At the PBE level, I$_8$SeTl$_{10}$ in P1 shows a total magnetic moment per atom of 0.00 μ_B/atom. As measured, Co(OH)2 (phase not stated) has a formation enthalpy of -539.7 kJ/mol (precipitated). According to r2SCAN, Co(OH)2 in Fdd2 has a formation enthalpy of -1.03 eV/atom. According to r2SCAN, Mn2Ni3Ge3 in P63/mcm has a V/N of 13.9 Å³/atom. When SrO (Fm-3m) is measured, the volume is 17.01 Å³/atom (diffraction). According to r2SCAN, strontium oxide in Cm has a V/N of 19.1 Å³/atom. According to r2SCAN, Sr2AlOsO6 in Cmmm has a D$_{calc}$ of 6.98 g cm⁻³ and a cohesive energy of 5.80 eV/atom. At the r2SCAN level, Cu3TaTe4 in P-43m shows a V/N of 26.6 Å³/atom. According to HSE06, NaFe4S4 in P1 has a theoretical smallest valence-to-conduction band separation at the same k-point of 0.88 eV. According to LDA, LiNiPO4·3H2O in P3 (compare: mixture) has a volume in the local-density approximation of 7.37 Å³/atom, a LDA formation energy of -1.625 eV/atom and a largest magnetic moment on any atom from DFT-LDA of 1.55 μB. At the r2SCAN+U level, TiTaO4 in Pc shows a formation enthalpy of -3.23 eV/atom. At the r2SCAN level, Y3Au7In2 in P-3m1 shows a formation enthalpy of -0.75 eV/atom. According to r2SCAN with independent particles and HSE06's gap, where absorption reaches 1 per μm, Be$_4$O$_5$Zn in P2$_1$ (gap: HSE06, wavelength: 589, thickness: 500) has a threshold energy hν for an absorption coefficient of 1 per micron of 6.88 eV. According to PBE, InAu8Dy in P4/m (remark: 4f levels left out) has a theoretical E$_{gap}$ of 0.00 eV.